Calculated properties

r²SCAN+rVV10 predicts that HfPt₃Si₄ (space group Pm, No. 6) has an average volume per atom of 15.9 A^3/atom.

PBE+D3(BJ) predicts that AuSbPBr (space group P3m1, No. 156) (at 0.5 GPa) has an average volume per atom of 25.0 A^3/atom.

DFT (PBE) gives Mo₂GeC (space group P4̄m2, No. 115) an E_f of 0.50 eV atom⁻¹.

DFT (PBE) predicts that BiGa₃Al₂N₆ (space group P3m1, No. 156) (on the lattice of InGa3Al2N6) has a mean nearest-neighbour distance of 1.947 Å and an average distance from the Bi site to its 4 nearest neighbors of 2.310 Å.

DFT (PBE) predicts that CuZnPb₂O₆ (space group R3, No. 146) (remark: doubtful) has a DOS within ~0.2 eV of E_F of 0.319 states/eV per atom and a maximum site-projected spin moment of 0.632 μB.

DFT (PBE) predicts that NbW₃S₇Se (space group P3m1, No. 156) (-1% uniaxial strain along [1-100]) has a DOS within ~0.4 eV of E_F of 0.190 states/eV per atom.

DFT (PBEsol) gives SC16 aluminum arsenide an average volume per atom of 21.0 A^3/atom. In experiments on AlAs (F-43m), the volume is 22.67 Å³/atom (diffraction).

PBE+D3(BJ) predicts that ordered Ga₀.₆Al₀.₄Sb (space group C2, No. 5) (remark: doubtful: it includes the strain energy of another functional's geometry) has an E_f of -0.10 eV atom⁻¹.

RPBE gives PbGa₅P₄ (space group R3m, No. 160) a theoretical band gap E_g of 0.00 eV.

DFT (PBEsol) gives In2AlAs3 (space group I-4m2) an average volume per atom of 26.2 A^3/atom.

HSE06@PBE gives alpha-cristobalite silicon dioxide (space group P4₁2₁2, No. 92) (+1% uniaxial strain along [110]) a theoretical E_g (direct) of 7.380 eV. Experiment gives unstrained SiO2 (P42/mnm) an optical gap of 8.75 eV (single crystal, 290 K, optical absorption threshold).

DFT (PBE) gives rhombohedral K₂Sn₂O₃ an average volume per atom of 22.5 A^3/atom. In the lab, it shows a volume of 21.28 Å³/atom (diffraction).

DFT (PBE) predicts that scandium aluminate (space group R3̄c, No. 167) has an E_f of -3.15 eV atom⁻¹.

PET-OMat-S (machine-learned potential) gives Sb₄N₅ (space group I4/m, No. 87) a lowest zone-center optical phonon frequency (negative if imaginary) of -157.3 cm⁻¹.

DFT (PBEsol) gives ZnCl2 (space group Pna21) (-1.6% uniaxial strain along [010]) a first-shell Zn bond distance (max.) of 2.271 Å and a mean transverse normal strain of 0.326 %.

DFT (PBE) predicts that chalcopyrite copper aluminum sulfide (+1.5% uniaxial strain along [100]) has an electron effective mass m* of 0.21 m_0. Experimentally, unstrained CuAlS2 (I-42d) has an electron mass of 0.12 m_e (single crystal, exciton reflectivity analysis).

DFT (PBEsol) gives a 2D sheet of ordered In₀.₅Ga₀.₅S₀.₅Se₀.₅ (-1.5% biaxial strain in its plane) (remark: doubtful) an ionization energy of 5.44 eV.

DFT-LDA gives ordered Hg₀.₅Zn₀.₅Te (space group P3m1, No. 156) (remark: without LO-TO splitting) a highest-frequency Γ mode without LO–TO splitting of 181 cm⁻¹.

r²SCAN+rVV10 predicts that MgCuP (space group Pnma) has a theoretical band gap E_g of 0.23 eV.

SCAN gives MnNi₂Ge₂ (space group Cmcm, No. 63) (remark: doubtful) a DOS within ~0.2 eV of E_F of 1.246 states/eV per atom.

DFT (PBEsol) gives Rb₂Pd₃Se₄ (space group Fddd, No. 70) (+2% uniaxial strain along [010]) a theoretical E_g (direct) of 0.997 eV.

DFT (PBE) predicts that NbW3S8 (space group Pmm2) (at 8 GPa) has a DOS within ~0.4 eV of E_F of 0.222 states/eV per atom.

PET-OMat-S (machine-learned potential) gives TlGa2P3 (space group I-4m2) an E_f of -0.18 eV atom⁻¹.

SevenNet-l3i5 (machine-learned potential) predicts that TiNbSi₄ (space group F222, No. 22) (-1.6% uniaxial strain along [100]) has an energy difference ΔE with respect to the unstrained lattice of 2.270 meV/atom and a uniaxial stress σ (positive in tension) of -3.176 GPa.

r2SCAN meta-GGA predicts that MoCr₂Pb₆ (space group C222, No. 21) (remark: not the ground state) has a net magnetization of 1.00 μB per atom.

GFN1-xTB (tight binding) predicts that ordered Ge₀.₇₅Si₀.₂₅ (space group R3m, No. 160) has a theoretical E_g (direct) of 0.536 eV.

B3LYP gives In₅ScN₆ (space group Pmm2, No. 25) a theoretical band gap E_g of 1.47 eV.

r²SCAN+rVV10 predicts that MoVSSe3 (space group P3m1) (+2% biaxial strain in the (0001) plane) has a DOS within ~0.2 eV of E_F of 0.146 states/eV per atom, a degree of spin polarisation around E_F of 19.86 % and a maximum site-projected spin moment of 1.142 μB.

DFT (PBE) gives Ta₄CoPt₆Ge₂ (space group Pbam, No. 55) an E_f of -0.45 eV atom⁻¹.

SevenNet-0 (machine-learned potential) predicts that RhPtO₄ (space group Pmmm, No. 47) (+1.2% biaxial strain in the (001) plane) has an average volume per atom of 11.3 A^3/atom.

SevenNet-l3i5+D3(BJ) (machine-learned potential) predicts that ordered InGa₀.₅Al₀.₅O₃ (space group Cm, No. 8) has an average volume per atom of 11.9 A^3/atom.

DFT (PBE) predicts that ordered In₀.₇₅Ga₀.₂₅Sb₀.₂₅As₀.₇₅ (space group Pm, No. 6) (remark: without LO-TO splitting) has a highest-frequency Γ mode without LO–TO splitting of 220 cm⁻¹.